1. Y2Fe2In in No. 65: PBEsol calculated bandgap energy 0.00 eV
2. AuPd2CuSn2 in No. 156, uniaxial [1-100] strain of +1%, laterally clamped: HSE12 calculated bandgap energy 0.00 eV
3. IrNiAg3Ru2 in No. 8: HSE06 calculated bandgap energy 0.00 eV
4. OsO4 in No. 121, pressure: 2 GPa: ωB97X calculated bandgap energy 9.30 eV
5. WSe2 in No. 187, pressure: 2 GPa: HSE06 calculated bandgap energy 1.44 eV [measured: WSe2 (P63/mmc) at ambient pressure: band gap 1.35 eV (295 K, optical absorption and photoresponse)]
6. Mg2CdZnS4 in No. 156, (0001) biaxial strain, ε∥ = +2.4%, ε⊥ = 0: DSH calculated bandgap energy 3.63 eV
7. Ni7PdIn4 in No. 187: r2SCAN calculated bandgap energy 0.00 eV
8. NbAl4 in No. 87: HSE06 calculated bandgap energy 0.00 eV
9. C6H6S6 in No. 14, pressure: 4.5 GPa: vdW-DF-cx calculated bandgap energy 2.17 eV
10. GeAsS3 in C2/m, on the lattice of SiAsS3: GW (G0W0 from PBE) calculated bandgap energy 2.10 eV
11. Tl2Ni3Se4 in Fmmm, +2.4% shear strain between [010] and [100]: LAK calculated bandgap energy 0.41 eV
12. GaSeBr7 in Pc, +1% uniaxial strain along [100]: PBEsol0 calculated bandgap energy 3.81 eV
13. Sr5Bi2OTe in No. 123, with the lattice vectors of Sr5Bi2OSe: LDA (remark: doubtful: the result may owe much to the strain of another method's geometry) calculated bandgap energy 0.70 eV
14. USbAsO6, free-standing 2D crystal: MGGAC calculated bandgap energy 2.23 eV
15. Mg3Hg2Zn3S8 in No. 156: HSE06 calculated bandgap energy 2.05 eV
16. Ca4Zr3O10 in I4/mmm, on the lattice of Sr4Zr3O10: HSE06 calculated bandgap energy 4.70 eV
17. AsFBr2 in No. 8: HSE06+D3(BJ) (remark: doubtful: it relaxed to a cell whose proportions differ from the given one's by over 8%) calculated bandgap energy 4.26 eV
18. In2Al3NSb4 in R3m: PBEsol calculated bandgap energy 0.00 eV
19. Hg7O3Cl2 in Pbcm, -1% biaxial strain in the (001) plane: HSE06 calculated bandgap energy 1.94 eV
20. Cs3MnCl5 in No. 140: HISS calculated bandgap energy 6.19 eV
21. Na3TaF8 in No. 15: evGW0@PBEsol calculated bandgap energy 10.12 eV
22. C6H14N4O4Te2 in P-1, at 0.5 GPa: HSE06+D3(BJ) calculated bandgap energy 2.58 eV
23. Rb2TeCl4Br2 in No. 139: RS-DDH calculated bandgap energy 3.86 eV
24. PtS2 in R-3m: vdW-DF2 calculated bandgap energy 0.87 eV [measured: PtS2 (P-3m1): band gap 0.95 eV]